Computed values

We ran LAK on LiO (P-62m) (at 3 GPa) and found that its volume per atom is 7.9 Å^3/atom. Measurements on LiO (P63/mmc) at ambient pressure find a volume of 8.37 Å³/atom (diffraction).